Computed values

Task: estimate the HSE06@PBE result for Ga6NP5 in C222.
Answer: calculated E<sub>gap</sub> 1.50 eV

Q: What does DFT (PBE) give for tetragonal PbTiO3 in P4mm (-0.75% uniaxial strain along [110])?
A: The calculated E<sub>gap</sub> is 1.93 eV.

Task: estimate the PBE0@PBE result for wurtzite MgO in No. 186 (+1% biaxial strain in the (11-20) plane).
Answer: calculated E<sub>gap</sub> 5.78 eV
In the lab, unstrained MgO (rock salt, Fm-3m) shows a band gap of 7.7 eV.

Task: estimate the DFT-LDA result for tetragonal GeO<sub>6</sub>Zr<sub>2</sub> in No. 139.
Answer: calculated E<sub>gap</sub> 0.00 eV

Q: What does HSE06@PBE give for Ge3SnZr2O9 in Cmmm (at 12 GPa)?
A: The calculated E<sub>gap</sub> is 2.95 eV.

Task: estimate the DFT (PBEsol) result for orthorhombic Ba<sub>2</sub>FeNbO<sub>6</sub> in No. 38 (spins alternating (001) planes).
Answer: calculated E<sub>gap</sub> 0.40 eV

Q: What does GW (G₀W₀@PBE) give for hexagonal YAlO3 in P63/mmc?
A: The calculated E<sub>gap</sub> is 5.40 eV.

Q: What does RPBE give for tetragonal Co<sub>4</sub>Fe<sub>5</sub>Ni in No. 123 (+1% biaxial strain in the (001) plane)?
A: The calculated E<sub>gap</sub> is 0.00 eV.

Q: What does HSE06 hybrid DFT give for trigonal HgTe in No. 154 (+0.5% biaxial strain in the (0001) plane)?
A: The calculated E<sub>gap</sub> is 1.21 eV.
Measurements on unstrained HgTe (zincblende, F-43m) find a band gap of 0.0 eV (298 K, zero-gap, direct).

Task: estimate the LAK result for rhombohedral Co<sub>2</sub>MnPd<sub>2</sub> in No. 160.
Answer: calculated E<sub>gap</sub> 0.00 eV

Q: What does DFT-LDA give for cubic Cs<sub>2</sub>I<sub>6</sub>InSc in No. 225?
A: The calculated E<sub>gap</sub> is 1.96 eV.

Task: estimate the GLLB-SC result for sphalerite-type CdSe.
Answer: calculated E<sub>gap</sub> 1.31 eV
In experiments on it, the band gap is 1.7 eV (sphalerite, 300 K, direct).

Task: estimate the r2SCAN meta-GGA result for orthorhombic AlBiGaInSb<sub>4</sub> in No. 39 (-3% biaxial strain in the (100) plane, other dimensions held).
Answer: calculated E<sub>gap</sub> 0.00 eV

Q: What does DFT (PBE) give for K3P in P63/mmc (+3.6% shear strain between [1-100] and [0001])?
A: The calculated E<sub>gap</sub> is 0.24 eV.

Q: What does HSE06@PBE give for monoclinic ordered W<sub>0.5</sub>Mo<sub>0.5</sub>S<sub>2</sub> in No. 8?
A: The calculated E<sub>gap</sub> is 1.45 eV.
As measured, W0.5Mo0.5S2 (alloy, P63/mmc) has a band gap of 1.4 eV (photoluminescence at ambient conditions).

Task: estimate the HSE03 result for cubic BiPtY in No. 216 (+1.6% uniaxial strain along [001]).
Answer: calculated E<sub>gap</sub> 0.00 eV